DFT results

formula; symmetry; system; functional; remark; result; experiment
MnTiF6; P-1; -; DD-r²SCANH; -; maximum spin magnetic moment on a single atom 4.674 μ_B; -
Cu2CoGeSe4; I-42m; on the lattice of Cu2CoSnSe4; HSE06; -; maximum spin magnetic moment on a single atom 2.471 μ_B; -
rhombohedral VMnF6; No. 148; -; M06-SX; -; maximum spin magnetic moment on a single atom 4.640 μ_B; -
monoclinic NiC2N2SeS; No. 8; -; mBJ; -; maximum spin magnetic moment on a single atom 1.618 μ_B; -
rhombohedral caesium hexafluoroosmate(V); No. 148; -3% axial strain in the [1-100] direction; r²SCAN+D3(BJ)-ATM; -; "maximum spin magnetic moment on a single atom 1.672 μ_B; energy difference ΔE with respect to the unstrained lattice 1.695 meV atom⁻¹; axial stress under uniaxial loading (tensile positive) -1.114 GPa"; -
cubic InRuBa2O6; No. 225; biaxial ε∥ = +0.5%, (111) plane; r2SCAN; not the ground state; "maximum spin magnetic moment on a single atom 1.762 μ_B; energy difference ΔE with respect to the unstrained lattice 0.625 meV atom⁻¹; average in-plane stress (tensile positive) 1.438 GPa"; -
trigonal HgMn2Mg3Te6; No. 156; -; PBEsol+SOC; not the ground state; "maximum spin magnetic moment on a single atom 4.317 μ_B; largest magnitude of the atomic orbital moment μL 0.023 μ_B"; -
NaCrTiS4; Cm; -; PBEsol; -; maximum spin magnetic moment on a single atom 2.558 μ_B; -
tetragonal CoZn2MnSe4; No. 111; uniaxial [001] strain of +1.5%, laterally clamped; HSE06; -; "maximum spin magnetic moment on a single atom 4.418 μ_B; energy difference ΔE with respect to the unstrained lattice 0.899 meV atom⁻¹; axial stress under uniaxial loading (tensile positive) 0.781 GPa"; -
orthorhombic manganese(II) telluride; No. 36; +2.4% axial strain in the [100] direction; LDA (VWN); -; maximum spin magnetic moment on a single atom 3.992 μ_B; unstrained MnTe (NiAs type, P63/mmc): ordered moment 5 μB (for Mn)
trigonal Zn2CdCu3O6; No. 156; -; PBEsol+D3; doubtful; maximum spin magnetic moment on a single atom 0.017 μ_B; -
stannite-type copper manganese tin selenide; -; biaxial ε∥ = -1%, (001) plane; HSE06; -; "maximum spin magnetic moment on a single atom 4.536 μ_B; energy difference ΔE with respect to the unstrained lattice 1.008 meV atom⁻¹; average in-plane stress (tensile positive) -0.670 GPa"; -
tetragonal AgEuSeF; No. 129; +1% axial strain in the [110] direction; PBEsol+U; -; maximum spin magnetic moment on a single atom 6.737 μ_B; -
triclinic CuC2N2S2; No. 2; -; rVV10+SOC; -; "maximum spin magnetic moment on a single atom 0.327 μ_B; largest magnitude of the atomic orbital moment μL 0.030 μ_B"; ordered moment 0.3 μB (triclinic chain structure, for Cu, 1.4 K, powder neutron diffraction)
monoclinic NiCu2SiO4; No. 10; uniaxial [001] strain of +1.6%, laterally clamped; PBE0; -; "maximum spin magnetic moment on a single atom 1.714 μ_B; energy difference ΔE with respect to the unstrained lattice 3.903 meV atom⁻¹; axial stress under uniaxial loading (tensile positive) 7.631 GPa"; -
orthorhombic PtPd2MnO6; No. 65; biaxial ε∥ = -0.75%, (001) plane; HSE06; -; "maximum spin magnetic moment on a single atom 4.439 μ_B; energy difference ΔE with respect to the unstrained lattice 1.683 meV atom⁻¹; average in-plane stress (tensile positive) -3.274 GPa"; -
cubic NiIrBa2O6; No. 225; biaxial ε∥ = +1%, (001) plane; r²SCAN+rVV10; -; "maximum spin magnetic moment on a single atom 1.762 μ_B; energy difference ΔE with respect to the unstrained lattice 1.877 meV atom⁻¹; average in-plane stress (tensile positive) 2.299 GPa"; -
1T-VS2; P-3m1; -; HSE06+D3(BJ); -; maximum spin magnetic moment on a single atom 1.138 μ_B; -
cubic RuScSr2O6; No. 225; -; HSE06; not the ground state; maximum spin magnetic moment on a single atom 1.826 μ_B; RuScSr2O6 (P21/c): ordered moment 1.97 μB (for Ru, 3 K, neutron powder diffraction)
CdHgVO4; Cm; -; r²SCAN+D3(BJ); -; maximum spin magnetic moment on a single atom 0.804 μ_B; -
orthorhombic TbSBr; No. 59; -; HISS; not the ground state; maximum spin magnetic moment on a single atom 5.988 μ_B; -
rhombohedral ZnFeLa2O6; No. 148; 20 GPa; r²SCAN-L; -; maximum spin magnetic moment on a single atom 1.652 μ_B; -
tetragonal Ga2CoSe4; No. 121; +1.5% biaxial strain in (001), no Poisson relaxation; HISS; -; "maximum spin magnetic moment on a single atom 2.652 μ_B; energy difference ΔE with respect to the unstrained lattice 3.852 meV atom⁻¹; average in-plane stress (tensile positive) 1.670 GPa"; -
orthorhombic Mn2Fr2BrCl5; No. 38; -; LDA+U; not the ground state; maximum spin magnetic moment on a single atom 4.598 μ_B; -